Calculated properties

Compound  Space group  Case  Functional  Remark  Result  measured
MoGeC₂  R3m  fixed MoSiC₂ cell  r2SCAN  -  average nearest-neighbor distance ⟨dNN⟩ 1.946 Å; avg. NN distance at the Ge site (4 neighbors) 1.923 Å  -
RhIrAl2  P4/mmm  on the lattice of RhNiAl2  r2SCAN  -  phonon-induced electrical resistivity parallel to the basal plane at 300 K 4.776 micro-ohm cm; phonon resistivity ρph parallel to c at T = 300 K 5.009 micro-ohm cm; electron-phonon coupling strength λ 0.179; electron mean free path at 300 K 68.33 nm  -
silver subfluoride (Ag₂F)  -  uniaxial strain ε = -1% along [11̄00]  MACE-MPA-0 (machine-learned potential)  -  frequency of the lowest Γ-point optical mode (negative values denote imaginary frequencies) 77.98 cm^-1  -
ordered Si₀.₅Sn₀.₅  R3̄m  -  RPBE  -  mean density of states in a window of roughly ±0.2 eV centred on EF 0.205 states/eV per atom; mean Fermi velocity ⟨vF⟩ 4.402 10⁵ m/s  -
LuCo₃B₂  P6/mmm  -  LDA  -  volume 10.0 A^3/atom  volume 10.77 Å³/atom (diffraction)
ordered Zn₀.₅Cd₀.₅Se  P4̄m2  -  HSE06@PBE  -  calculated Eg 1.74 eV  Zn0.5Cd0.5Se (alloy, F-43m): band gap 2.1 eV (experimental value quoted from Adachi's 2009 compilation)
ordered In₀.₅Al₀.₅N  R3m  under biaxial strain of -1.5% in the (0001) plane  r2SCAN+rVV10  -  calculated Eg 1.15 eV  In0.5Al0.5N (alloy, wurtzite, P63mc): optical gap 2.56 eV (film, sputtered on sapphire, degenerate n-type 10^20-10^21 cm-3, Burstein-Moss shifted)
B1 lanthanum monosulphide  -  under biaxial strain of -2.4% in the (001) plane  PBE  -  basal-plane ρλ 10.71 10⁻¹⁶ Ω m²; ρλ product along [001] 11.86 10⁻¹⁶ Ω m²; strain energy Es 21.93 meV/atom; average in-plane normal stress (+ tensile, − compressive) -6.011 GPa  -
zinc-blende cadmium monosulfide  F4̄3m  -  GW (G0W0@PBE)  -  calculated Eg 2.14 eV  band gap 2.42 eV (sphalerite, 298 K)
MgCuO₂  R3m  -  PBEsol  without LO-TO splitting  maximum zone-center phonon frequency (no LO-TO splitting) 575 cm^-1  -
SrMoSe₄  I4₁/a  -  r2SCAN  -  orientationally averaged effective hole mass (harmonic average) 1.046 m_e  -
ZrTi₃Ni₄Sn₄  P4̄3m  -  PBEsol  -  longitudinal sound velocity vl (polycrystalline) 5.588 km/s; transverse wave speed cT in a polycrystalline solid 3.142 km/s; elastic Debye temperature θD 402.2 K  -